DFT results

Crystal, Space group, System, Theory, Remark, Theoretical bandgap energy [eV], experimental value
Fe4Mn, "I4/mmm, tetragonal", -, PBEsol+SOC, -, 0.00, -
ZnAu2Pd2, "Fmmm, orthorhombic", -, HSE06, -, 0.00, -
Cd2BiSbAs2O10, P1, -, r2SCAN, -, 3.09, -
Mg8Ag2In, Imm2, -, HISS, -, 0.00, -
RbVO3, Pbcm, "(010) surface, 5.7 Å film", mBEEF, -, 3.33, "bulk RbVO3 (Pbcm): band gap 3.1 eV (powder, 295 K, diffuse reflectance)"
CoFCl, "P2_1/m, monoclinic", "ultrathin sheet, thickness 1 layer", sX-LDA, -, 6.08, -
V3Ru4Zn, R-3m, "(11-20) surface, 8.4 Å film", WC, -, 0.00, -
In2Sc6O, "Fm-3m, cubic", "(111) facet, 5.1 Å slab", HSE06, -, 0.00, -
V2Sc2O7, "C2/m, monoclinic", "(010) facet, 8.9 Å slab", HISS, "doubtful: the cells may differ in a second way, such as a distortion that only some of them made, so their differences needn't come from the stated change", 3.49, -
Mg2Pb3S3Se2, R3m, "(11-20) surface, 8.1 Å film", HISS+SOC, "doubtful: the cells may differ in a second way, such as a distortion that only some of them made, so their differences needn't come from the stated change", 2.45, -
Au, R-3m, "(0001) surface, 14.3 Å film", rev-vdW-DF2, -, 0.00, "bulk Au (phase not stated): band gap 0 eV (a metal, no gap)"
LiCu2Si, Fm-3m, -, PBEsol, -, 0.00, -